LDA predicts that cubic AsTe [Fm-3m] (-1% biaxial strain in the (111) plane) has a volume of 24.7 Å³/atom.
MACE-MPA-0 (machine-learned potential) predicts that tetragonal Li2PbNAs [P4/mmm] (-0.5% biaxial strain in the (001) plane) has a volume of 16.2 Å³/atom.
PBEsol predicts that cubic ZnAl [Fd-3m] (remark: doubtful) has a volume of 15.9 Å³/atom.
PET-OMat-S (machine-learned potential) gives hexagonal InB3N4 [P-6m2] a volume of 10.7 Å³/atom.
LDA predicts that orthorhombic SnSiTe2F2 [Pmn21] has a volume of 25.0 Å³/atom.
PET-OMat-S (machine-learned potential) predicts that RuCoNiSi6 [Imm2] (+1% biaxial strain in the (001) plane) has a volume of 13.9 Å³/atom.
PET-MAD-S 1.6 (machine-learned potential) predicts that tetragonal Pt2Si (+0.8% biaxial strain in the (110) plane) has a volume of 15.5 Å³/atom. Experiment gives unstrained Pt2Si (I4/mmm) a volume of 15.49 Å³/atom (diffraction).
PET-OMat-S (machine-learned potential) predicts that hexagonal Mn2AlAs3 [P-6m2] has a volume of 17.0 Å³/atom.
PBE predicts that Pr4Cr3C6 [R-3m] has a volume of 15.4 Å³/atom.
LDA gives orthorhombic BaTiO3 a volume of 12.3 Å³/atom. When it is measured, the volume is 12.87 Å³/atom (diffraction).
GFN1-xTB (tight binding) gives rhombohedral GaP [R-3m] a volume of 23.6 Å³/atom. As measured, GaP (F-43m) has a volume of 20.24 Å³/atom (diffraction).
PET-OMat-S (machine-learned potential) predicts that TaNi3 [Pmmn] (-1.2% uniaxial strain along [010]) has a volume of 12.2 Å³/atom. As measured, unstrained TaNi3 (Pmmn) has a volume of 12.22 Å³/atom (diffraction).
PBE+U predicts that rhombohedral GdNi9Zn2 [R-3m] has a volume of 12.9 Å³/atom.
PBEsol predicts that tetragonal Sr2HfTiO6 [P4/mmm] (at 3 GPa) has a volume of 12.6 Å³/atom.
r2SCAN predicts that cubic Al2Si2O7 [Fd-3m] (at 6 GPa) has a volume of 8.1 Å³/atom.
PBE gives hexagonal NbSiC2 [P63mc] a volume of 12.4 Å³/atom.
MACE-MPA-0+D3(BJ) (machine-learned potential) gives trigonal CSiO4 [P-3m1] a volume of 13.7 Å³/atom.
revPBE gives anatase TiO2 (+2% uniaxial strain along [001]) a volume of 12.0 Å³/atom. In experiments on unstrained TiO2 (I41/amd), the volume is 12.01 Å³/atom (diffraction).
r2SCAN gives TaPtGe [P4/nmm] (at 6 GPa) a volume of 16.4 Å³/atom.
PET-OMat-S+D3(BJ) (machine-learned potential) predicts that orthorhombic Cu2SeSO8 [Amm2] (-1% biaxial strain in the (001) plane) has a volume of 11.5 Å³/atom.
r2SCAN gives orthorhombic Mg4HfTiO8 [P2221] (+1.6% biaxial strain in the (001) plane) a volume of 11.3 Å³/atom.
rev-vdW-DF2 predicts that trigonal WMoSe3Te [P3m1] has a volume of 21.7 Å³/atom.
LDA predicts that 1T-PtS2 has a volume of 16.5 Å³/atom. As measured, it has a volume of 18.26 Å³/atom (diffraction).
PBE+D3(BJ) predicts that rhombohedral PdTe [R-3m] has a volume of 22.0 Å³/atom. In the lab, PdTe (P63/mmc) shows a volume of 21.17 Å³/atom (diffraction).